{"compound": "HgGaAlS3Se", "space_group": "P1, triclinic", "method": "HISS", "computed smallest direct gap [eV]": 3.021}
{"compound": "Cu2CdHfSe2Te2", "space_group": "Fmm2, orthorhombic", "method": "rev-vdW-DF2", "computed smallest direct gap [eV]": 0.736}
{"compound": "Ba2Zn2AsSbF2", "space_group": "P4mm, tetragonal", "method": "HSE06", "computed smallest direct gap [eV]": 0.558, "hole mass (harmonic mean over directions) [m_e]": 0.342}
{"compound": "Mg3CdO4", "space_group": "P3m1, trigonal", "method": "HSEsol", "computed smallest direct gap [eV]": 2.507}
{"compound": "Au2TiF6", "space_group": "P-31m, trigonal", "method": "MS2", "computed smallest direct gap [eV]": 0.987}
{"compound": "MgBe2P2", "space_group": "P-3m1, trigonal", "method": "HSE06", "computed smallest direct gap [eV]": 3.540}
{"compound": "Tl2CdZnF6", "space_group": "Fm-3m, cubic", "method": "HLE17", "computed smallest direct gap [eV]": 5.178}
{"compound": "Rb2PtS2", "space_group": "Immm, orthorhombic", "method": "PBEsol", "computed smallest direct gap [eV]": 1.834}
{"compound": "MgSnO2", "space_group": "I4mm, tetragonal", "system": "under biaxial strain of +1% in the (100) plane, other dimensions fixed", "method": "r²SCAN+D3(BJ)", "computed smallest direct gap [eV]": 2.530}
{"compound": "AlVO4 (aluminum orthovanadate)", "space_group": "Cmcm, orthorhombic", "method": "LDA", "computed smallest direct gap [eV]": 3.124}
{"compound": "InGa2BN4", "space_group": "R3m, rhombohedral", "method": "HSE06", "computed smallest direct gap [eV]": 2.100}
{"compound": "Zr2N2O", "space_group": "I4/mmm, tetragonal", "method": "r2SCAN", "computed smallest direct gap [eV]": 2.383}
{"compound": "CuPt-ordered InAlP2", "space_group": "R3m, rhombohedral", "system": "at p = 2 GPa", "method": "LDA", "computed smallest direct gap [eV]": 1.521, "experimental value": "In0.5Al0.5P (zincblende random alloy, F-43m): smallest direct gap 2.6 eV (film, low-temperature optical absorption)"}
{"compound": "Rb6Au4BrCl", "space_group": "I4/mmm, tetragonal", "method": "LDA (VWN)", "computed smallest direct gap [eV]": 1.092}
{"compound": "Ag2GeTe2Se", "space_group": "Cmc2_1, orthorhombic", "method": "HSE06", "computed smallest direct gap [eV]": 0.766, "hole mass (harmonic mean over directions) [m_e]": 0.700}
{"compound": "CaGe4O9", "space_group": "C2", "system": "+1% biaxial strain in the (010) plane", "method": "HSE06", "computed smallest direct gap [eV]": 5.111}